DFT results

When ordered In<sub>0.5</sub>Al<sub>0.5</sub>Sb [Pmm2, orthorhombic] is calculated with PBEsol, the bulk modulus B is 48 GPa. In the lab, SrO2 (I4/mmm) shows a highest zone-centre phonon of 865 cm⁻¹ (powder, Raman). We ran PBEsol on SrO<sub>2</sub> [C2/c, monoclinic] (remark: without LO-TO splitting) and found that its highest-frequency Γ mode without LO–TO splitting is 889 1/cm. When YNiHgGe2 [I-4m2] (+2.25% biaxial strain in the (001) plane) is calculated with r²SCAN, the mean atomic volume is 19.0 Å3/atom. When GaCu<sub>5</sub> [Cmmm, orthorhombic] (+2% equibiaxial strain in (001), other strain components zero) is calculated with PBEsol, the N(E) within ~0.2 eV of E<sub>F</sub> is 0.328 states/eV per atom, the E<sub>strain</sub> is 9.472 meV per atom and the mean in-plane stress σ<sub>∥</sub> (positive = tensile) is 6.035 GPa. We ran r²SCAN on FeAl [Imma] and found that its d<sub>max</sub> from Fe to its first coordination shell is 3.134 Å. When CuNb<sub>3</sub> [Pm-3n, cubic] is calculated with WC, the N(E) within ~0.2 eV of E<sub>F</sub> is 1.404 states/eV per atom. We ran PBEsol on AgInSnTe3Se [P1] and found that its mean atomic volume is 31.7 Å3/atom. We ran rVV10 on Ti<sub>3</sub>SO<sub>5</sub> [P31m, trigonal] (remark: doubtful: the cell and its end members may not have kept one structure) and found that its energy of mixing ΔE<sub>mix</sub> (reference states: TiS<sub>2</sub> and TiO<sub>2</sub>, both in space group P-3m1) is 12.78 meV per atom. When Si5C [P3m1] (at 4 GPa) is calculated with MACE-MPA-0 (machine-learned potential), the mean atomic volume is 16.3 Å3/atom. We ran PBEsol on CuGa2PSe2 [I-4m2] (on the lattice of CuIn2PSe2) and found that its calculated band gap E<sub>g</sub> is 0.00 eV. When RbIn4I5 [I4/m] (+0.75% biaxial strain in the (001) plane) is calculated with PBEsol, the lowest optical phonon frequency at Γ (imaginary shown as negative) is 20.63 1/cm. We ran SevenNet-0 (machine-learned potential) on CrB-type YGe [Cmcm] (+1.2% shear strain between [010] and [100]) and found that its lowest optical phonon frequency at Γ (imaginary shown as negative) is 72.57 1/cm. When NaRb<sub>2</sub>AsF<sub>6</sub> [Fm-3m, cubic] is calculated with DD-r2SCANH, the calculated minimum vertical band gap is 8.580 eV. We ran PBEsol on Al<sub>2</sub>GaTi [I4/mmm, tetragonal] (in the ZrGaAl<sub>2</sub> lattice) and found that its ρλ figure of merit for basal-plane transport is 14.49 10⁻¹⁶ Ω m² and its ρ × λ parallel to the c axis is 17.30 10⁻¹⁶ Ω m². When Zn<sub>2</sub>InMgCa [F222, orthorhombic] is calculated with r²SCAN, the mean atomic volume is 22.0 Å3/atom. When Bi<sub>3</sub>Nb<sub>2</sub>Ta [I4<sub>1</sub>md, tetragonal] is calculated with PBEsol, the heat of formation is 0.33 eV/atom.